Simulation summary

- VAlO4 (P-421m): SevenNet-0 (machine-learned potential) (remark: without LO-TO splitting) highest-frequency Γ mode without LO–TO splitting 895 cm^-1
- Sc3BiN4 (C2/m): PBEsol m_h* (harmonic average over directions) 0.403 m0
- LaPb2PS6 (C2/m): LDA calculated bandgap energy 0.00 eV
- MnZn2Y2O7 (P-421m): PBE+U E_f -2.56 eV per atom
- Ni3TeO6 (R3): PBEsol (remark: doubtful: the gap is so narrow that the bands may be inverted) electron effective mass m* 0.46 m0
- Li2SeO3 (Cc): LDA bulk modulus 60 GPa
- ordered Ga0.25Al0.75P0.75As0.25 (Cm), under biaxial strain of +2% in the (001) plane: PBEsol electron effective mass m* 0.40 m0
- rock-salt TiN (Fm-3m), -3% biaxial strain in the (001) plane: LDA atomic volume 8.7 Å^3/atom [experiment: unstrained TiN (Fm-3m): volume = 9.49 Å³/atom (diffraction)]
- ordered Cs0.5Rb0.5CuHfN2 (I-42m): optB88-vdW atomic volume 19.1 Å^3/atom
- ordered In0.5Ga0.5S (R3m): LDA lowest zone-center optical phonon frequency (negative if imaginary) 57.99 cm^-1
- ZrGeSi2O8 (C2/m), at 6 GPa: PBEsol atomic volume 9.3 Å^3/atom
- V3PdZn8 (P4/mmm): PBE (remark: not the ground state; doubtful) atomic volume 14.3 Å^3/atom
- W (Fm-3m): AM05 atomic volume 15.9 Å^3/atom [experiment: W (Im-3m): volume = 15.85 Å³/atom (298 K, diffraction)]
- SnPbSr2O6 (P4/mmm), at 5 GPa: r²SCAN (remark: doubtful: two programs disagree under PBEsol) calculated bandgap energy 0.73 eV
- HfTiCN (P3m1), on the lattice of HfZrCN: WC electronic density of states near the Fermi level (within about 0.2 eV) 0.442 states/eV per atom, average electron speed at the Fermi level 3.624 10⁵ m/s
- NbScH2 (Pmmm), uniaxial strain ε = +0.8% along [100]: MACE-MPA-0 (machine-learned potential) atomic volume 11.6 Å^3/atom